Crystal & Symmetry & System & Theory & Remark & Result & experiment \\
\hline
BiSbCl6 & - & sheet & DFT-PBEsol & - & mean distance to the nearest neighbour 2.668 Å; height between the outermost atoms 3.084 Å; lattice constant a 6.873 Å; mean distance from the Cl site to its 2 nearest neighbours 2.690 Å & - \\
TlSe-type thallium indium disulfide & - & sheared by +4.5% between the [001] and [100] axes & PET-OMAD-S (machine-learned potential) & - & energy relative to the unstrained cell 1.521 meV/atom; shear stress 0.416 GPa & - \\
LiWRu2 & No. 225 & - & DFT-PBE & - & volume 13.8 Å³/atom & - \\
Al2AsSb & No. 31 & uniaxially strained by -3% along [010] & MACE-MPA-0 (machine-learned potential) & - & energy relative to the unstrained cell 6.221 meV/atom; uniaxial stress, positive in tension -2.540 GPa & - \\
W4Pt3 & I4mm & - & PET-OMat-S (machine-learned potential) & - & volume 15.9 Å³/atom & - \\
PrYAl4 & No. 216 & +1% equibiaxial strain in (001) & DFT-PBE & - & density 4.401 g/cm³; mean distance to the nearest neighbour 2.974 Å; shortest distance from Al to its first shell of neighbours 2.816 Å; longest distance from Al to its first shell of neighbours 2.847 Å; strain normal to the (001) plane -0.424 % & - \\
Y2AsPS8 & I-4m2 & - & vdW-DF-cx & - & volume 24.0 Å³/atom & - \\
Mn2ZnCoGe2 & P-6m2 & - & optB88-vdW & doubtful: it includes the strain energy of another functional's geometry & formation energy 0.10 eV/atom & - \\
HgCePd & No. 189 & - & DFT-r2SCAN & doubtful & magnetic moment 0.33 μB/atom & - \\
ZnSnS2 & No. 99 & - & optB86b-vdW & doubtful: it includes the strain energy of another functional's geometry & formation energy -0.42 eV/atom & - \\
m-hafnium oxide & - & - & DFT-PBE & - & energy relative to the fluorite structure -82.21 meV/atom & - \\
InGaSb2 & No. 156 & -1.2% equibiaxial strain in (10-10) & MACE-MPA-0 (machine-learned potential) & - & energy relative to the unstrained cell 2.434 meV/atom; mean in-plane stress, positive in tension -0.996 GPa & - \\
Sr2HfZrO6 & No. 225 & - & DFT-r2SCAN & - & electron effective mass 0.51 m_e & - \\
In5AlP6 & No. 6 & +2% equibiaxial strain in (001) & DFT-PBE & - & hole mass (harmonic mean over directions) 0.155 m_e; energy relative to the unstrained cell 8.268 meV/atom; mean in-plane stress, positive in tension 2.544 GPa & - \\
NaCO2 & P21/c & -0.5% uniaxial strain along [010] & WC & - & electron effective mass 3.11 m_e & - \\
NaAu3S2 & No. 227 & - & DFT (LDA) & - & density 9.726 g/cm³; mean distance to the nearest neighbour 2.475 Å; lattice constant a 12.28 Å; mean distance from the Au site to its 2 nearest neighbours 2.378 Å & - \\
zincblende gallium phosphide & - & +1% equibiaxial strain in (110) & PW91 & without LO-TO splitting & highest zone-center phonon 349 cm-1 & unstrained GaP (zincblende, F-43m): highest zone-centre phonon = 365 cm⁻¹ (quoted experimental phonon frequency) \\
Nb12Pt2AgAl & No. 10 & - & MACE-MPA-0 (machine-learned potential) & - & formation energy -0.23 eV/atom & - \\
PtCu & P-6m2 & - & PW91 & doubtful & density of states within about 0.2 eV of the Fermi level 0.437 states/eV per atom & - \\
Ta3Ti2WN6 & No. 143 & under biaxial strain of +2.4% in the (0001) plane, other dimensions fixed & CHGNet 0.3.0 (machine-learned potential) & - & energy relative to the unstrained cell 15.01 meV/atom; mean in-plane stress, positive in tension 8.283 GPa & - \\
inverse spinel magnesium gallate & No. 74 & uniaxially strained by -0.8% along [010] & MACE-MPA-0 (machine-learned potential) & - & energy relative to the unstrained cell 0.504 meV/atom; uniaxial stress, positive in tension -1.930 GPa & - \\
GeO2 (germanium dioxide) & No. 15 & +0.5% equibiaxial strain in (001) & PBEsol+D3(BJ) & - & electron effective mass 0.55 m_e & - \\
ScVSi2 & No. 26 & uniaxially strained by +3% along [001] & PET-MAD-S 1.6 (machine-learned potential) & - & volume 15.5 Å³/atom & - \\
wurtzite magnesium telluride & - & - & DFT-r2SCAN & - & volume 33.8 Å³/atom & volume = 33.00 Å³/atom (diffraction) \\
Y2O3 (yttrium oxide) & No. 132 & - & DFT-PBEsol & - & formation energy -3.37 eV/atom & Y2O3 (Ia-3): formation enthalpy = -1907 kJ/mol (298 K) \\
NiAs-type molybdenum mononitride & No. 194 & at 2.5 GPa & PET-OMat-S (machine-learned potential) & without LO-TO splitting & highest zone-center phonon 561 cm-1 & - \\
ZrCo6Ge3Si3 & No. 187 & +2% equibiaxial strain in (0001) & DFT-PBEsol & - & energy relative to the unstrained cell 10.95 meV/atom; mean in-plane stress, positive in tension 6.877 GPa & - \\
TaTi2SnSe8 & No. 10 & at 1 GPa & r²SCAN+D3(BJ) & - & volume 22.8 Å³/atom & - \\
AuCu3-type MgPd3 & - & - & DFT-PBE & - & density of states within about 0.2 eV of the Fermi level 0.952 states/eV per atom; mean Fermi velocity 3.170 10⁵ m/s; Drude plasma energy (mean over directions) 5.796 eV; resistivity times mean free path, ρλ (mean over directions) 8.299 10⁻¹⁶ Ω m² & - \\
CdBi4Te7 & No. 164 & - & HSE06@PBE & - & calculated band gap 0.64 eV & - \\
AgScSb2O7 & No. 119 & at 2.5 GPa & DFT-PBEsol & - & volume 13.6 Å³/atom & - \\
Ru6GeAs & No. 166 & - & PET-OMat-S (machine-learned potential) & - & volume 14.3 Å³/atom & - \\